crystal; space group; system; lab value; theory; remark; computed E_gap [eV]
WPtCd; No. 129; ε_biax = +1.5% in the (001) plane; -; DFT (PBEsol); -; 0.0
FeIrSi2; No. 123; -; -; hybrid DFT (HSE06); -; 0.0
HfCo2Au; No. 123; -; -; r²SCAN+rVV10; -; 0.0
LaHg3Al; No. 107; ε_biax = -1% in the (001) plane; -; DFT (PBEsol); -; 0.0
LiHgBr3; No. 12; -; -; rVV10; -; 1.5
SrZrO3; Pnma; -1% biaxial strain in the (001) plane; -; r²SCAN+D3(BJ)-ATM+SOC; -; 4.3
PbSn4Se5; No. 166; -; -; BLYP; doubtful: so small a gap may close between the k-points; 0.1
wurtz-stannite Ag2CdSiS4; -; -; band gap = 2.56 eV (powder, diffuse reflectance); hybrid DFT (HSE06); -; 2.2
Rb2LiSb; No. 216; -; -; GW (G₀W₀@HSE06); -; 1.9
VCu; No. 221; -; -; HISS; -; 0.0
La2AuZnAg2; No. 8; -; -; DFT (r2SCAN); -; 0.0
PbZn3O4; P-4m2; -; -; r²SCAN0; -; 2.5